Computed values

Within PET-OMAD-S (machine-learned potential), AgCuHgPbSe4 in I-4 is found to have a volume per atom of 26 A^3/atom.
CN4Si2 in Aea2, #41 was studied in MACE-MPA-0 (machine-learned potential), where its volume per atom equals 14 A^3/atom.
Within mBEEF, CaPd3B in P4mm is found to have a volume per atom of 16 A^3/atom.
Within LDA, HfPdSi in P-6m2 is found to have a volume per atom of 16 A^3/atom. Experiment gives HfPdSi (Pnma) a volume of 16.05 Å³/atom (diffraction).